Calculations on the (010) surface of Ta2AsP (Imm2) (3.4 Å film) with PBE+SOC yield an ionization potential (IP) of 4.81 eV.

Calculations on Sn substituting for W (next to 3 Ge and 7 Si) in W2Mo2Ge3Si5 (Amm2) (16.7% Sn) with revPBE yield a density of electronic states g(E) within roughly 0.4 eV on either side of the Fermi level of 0.287 states/eV per atom.

Calculations on Al₃InSb₃N (R3m) with r²SCAN yield a formation energy from the elements of -0.18 eV/atom.

Calculations on MnPS3 (C2/m) with PBE (remark: not the ground state) yield a net magnetization of 0.99 Bohr magnetons per atom.

Calculations on Mg₂SnZnO₄ (P4/mmm) with PBE yield a density of electronic states g(E) within roughly 0.4 eV on either side of the Fermi level of 0.115 states/eV per atom.

Calculations on a neutral S monovacancy in β-Zr₂N₂S (40-atom cell) with PBEsol yield an average outward displacement of the defect's nearest neighbors of -0.008 Å and a maximum atomic displacement in the host lattice of 0.036 Å.

With PBE+D3(BJ), we obtain for Cl substituting for S (site 1 of 3) in La₄S₃Se₃ (Pmc2₁) (8.33% Cl) a unit-cell edge length a of 4.146 Å, a unit-cell edge length b of 11.01 Å, a unit-cell edge length c of 11.34 Å, a mean dopant–neighbour distance over the 5 closest atoms of 3.020 Å and a relative variation of the volume per atom of -0.146 %.

Calculations on hafnium orthosilicate (P6₃mc) with r²SCAN yield a volume per atom of 22.9 Å3/atom. Experiment gives HfSiO4 (I41/amd) a volume of 10.73 Å³/atom (diffraction).

With r²SCAN, we obtain for a neutral Au monovacancy in YAuPb (F4̄3m) (24-atom cell) a density of electronic states g(E) within roughly 0.4 eV on either side of the Fermi level of 0.183 states/eV per atom.

With PBEsol, we obtain for PdZnAl6 (Pmmm) a unit-cell edge length a of 2.860 Å, a unit-cell edge length b of 5.596 Å and a unit-cell edge length c of 7.705 Å.

Calculations on Pb substituting for Al in GaAlO₃ (R3c) (1 in 8) with PBE yield a total spin magnetic moment of the cell of 0.926 Bohr magnetons and a largest local spin magnetic moment μ_spin of 0.124 Bohr magnetons.

With rVV10, we obtain for SnBiSbTe₄ (R3m) a calculated band gap Eg of 0.20 eV.

With PBEsol, we obtain for In₃GaP₂As₂ (Pmm2) a unit-cell edge length a of 4.142 Å, a unit-cell edge length b of 4.156 Å and a unit-cell edge length c of 11.78 Å.

Calculations on Ni₃Fe (100) (Pmmn) (8.0 Å film) with PBEsol yield a density of electronic states g(E) within roughly 0.2 eV on either side of the Fermi level of 1.065 states/eV per atom, a spin polarisation near the Fermi level of -65.18 % and a largest local spin magnetic moment μ_spin of 2.883 Bohr magnetons.

With r2SCAN+rVV10, we obtain for a nanosheet of ZrSnS₄ (P2/m) (3 layers) an energy of cleavage of 0.28 J m-2.

Calculations on Cs₂SnPbCl₃Br₃ (Pm) with PBE yield a hole effective mass mh* harmonically averaged over directions of 0.208 mₑ and an energy of mixing ΔE_mix (reference states: Cs₂Pb₂Cl₃Br₃ and Cs₂Sn₂Cl₃Br₃, both in space group Amm2) of 1.769 meV/atom.

Calculations on a (0001) slab of elemental silver (about 14 Å thick, with Ti for the outermost Ag) with PBE yield a workfunction of 4.38 eV.

With GLLB-SC, we obtain for Bi₄Se₃Te₃ (P2/m) a calculated band gap Eg of 0.56 eV.

Calculations on the (100) surface of InAl2Sb3 (Imm2) (8.9 Å film) with PBEsol+D3(BJ) yield an ionization potential (IP) of 4.70 eV.

Calculations on Mg substituting for In in CaIn₂Si₂ (P4mm) (8.33% Mg) with PBEsol (remark: doubtful) yield a density of electronic states g(E) within roughly 0.4 eV on either side of the Fermi level of 0.222 states/eV per atom.

With r²SCAN, we obtain for body-centered cubic potassium metal (001) (7.8 Å film) a specific surface energy of 0.12 J m-2. When K (bcc, Im-3m) is measured, the mean surface energy is 0.149 J/m².

Calculations on a neutral N monovacancy (next to 3 Ge and 1 Si) in Ge₃Si₃N₈ (R3̄m) (28-atom cell, from the pure elements) with PBEsol yield a defect formation energy of 3.62 eV.

With r²SCAN, we obtain for Ag₃In (100) (C2/m) (5.0 Å film) (remark: doubtful) a density of electronic states g(E) within roughly 0.2 eV on either side of the Fermi level of 0.386 states/eV per atom.

With PBEsol, we obtain for Sn₂SiGe₃N₈ (Pm) an energy of mixing ΔE_mix (reference states: Sn₃Ge₃N₈ and Si₃Ge₃N₈, both in space group P6̄) of 50.93 meV/atom.